DFT results

We ran AM05 on tetragonal Ti4Fe intermetallic in I4/m, No. 87 (at 6 GPa) and found that its density of states within about 0.2 eV of the Fermi level is 1.243 states/eV per atom.

When tetragonal Sr2ZnGa3Al4 intermetallic in P-4m2, No. 115 is calculated with vdW-DF3-opt1, the density of states within about 0.2 eV of the Fermi level is 0.200 states/eV per atom.

Measurements on unstrained LiO (P63/mmc) find an optical gap of 3.0 eV (powder, 295 K, UV/Vis diffuse reflectance). We ran BLYP on tetragonal lithium oxide (LiO) in P4_2/mmc, No. 131 (on the lattice of AgO) and found that its computed band gap is 0.00 eV.

We ran DFT (LDA) on InSnGaF6 in P3 and found that its volume is 14.1 Å³/atom.

We ran DFT-r2SCAN on HfSnS4 in I-4 and found that its mean electron mass is 0.61 m_e.

We ran DFT-HSE06 on rhombohedral In4Ga3N3As4 in R3m, No. 160 and found that its volume is 20.3 Å³/atom.

We ran DFT (LDA) on cubic ordered Ba0.75Sr0.25O in Pm-3m, No. 221 (+1.5% shear strain between [110] and [001]) and found that its energy relative to the unstrained cell is 0.528 meV/atom and its shear stress is 0.582 GPa.

We ran DFT-HSE06 on monoclinic PbHgSTe in Cm, No. 8 and found that its computed band gap is 0.65 eV.

When KGaS2 in I4/mcm is calculated with vdW-DF, the computed smallest direct gap is 3.184 eV.

We ran MEAM (force field) on L12 MnNi3 in Pm-3m, No. 221 (+2% uniaxial strain along [001], other dimensions held) and found that its lowest optical phonon at the zone centre (negative if imaginary) is 201.6 cm⁻¹.

When rhombohedral barium palladium germanide (BaPd2Ge) in R-3m, No. 166 is calculated with optB88-vdW (remark: doubtful), the mean Fermi velocity is 5.531 10⁵ m/s.

We ran DFT-PBEsol on LiYAuAl in F-43m and found that its energy of formation is -0.65 eV/atom.

When rhombohedral Pb3Zn2Se2Te3 in R3m, No. 160 is calculated with TM (remark: doubtful: the gap is so narrow that the bands may be inverted), the mean electron mass is 0.46 m_e.

When rhombohedral cobalt tungsten fluoride (CoWF6) in R-3, No. 148 is calculated with DFT-PBEsol (remark: doubtful), the volume is 13.7 Å³/atom.

We ran MACE-MPA-0 (machine-learned potential) on triclinic yttrium lutetium sulfide (YLu3S8) in P1, No. 1 and found that its volume is 22.2 Å³/atom.

We ran DFT-PBEsol on ringwoodite (Mg2SiO4) (+1.5% uniaxial strain along [111]) and found that its energy relative to the unstrained cell is 1.910 meV/atom and its uniaxial stress, positive in tension is 4.646 GPa.

We ran DFT-PBEsol on orthorhombic nickel boride (NiB) in Pnma, No. 62 (remark: without LO-TO splitting) and found that its top optical phonon is 789 cm-1.

Experimentally, SrNbNO2 (alloy, I4/mcm) has a band gap of 1.9 eV (optical absorption edge). When tetragonal SrNbNO2 in P4mm, No. 99 is calculated with DD-RSH-CAM, the computed smallest direct gap is 4.348 eV.

We ran DFT-r2SCAN on tetragonal Zr2Cd intermetallic in I4/mmm, No. 139 (remark: without LO-TO splitting) and found that its top optical phonon is 171 cm-1.

When ZrTeSe2S2 in P-1 is calculated with r2SCAN+D3(BJ), the volume is 25.3 Å³/atom.

We ran MS1 on TiMo2Pt in F-43m and found that its density of states within about 0.2 eV of the Fermi level is 1.336 states/eV per atom and its mean Fermi velocity is 2.580 10⁵ m/s.

We ran DFT-HSE06 on orthorhombic sodium tin bromide (NaSnBr3) in Cmc2_1, No. 36 (+1.5% biaxial strain in the (010) plane) and found that its computed band gap is 2.98 eV.

When W2Ta2S7Se in P3m1 is calculated with HSE06+D3(BJ), the volume is 17.8 Å³/atom.

When KRb3Ge2As4 in Cm is calculated with DFT-PBEsol, the energy of formation is -0.39 eV/atom.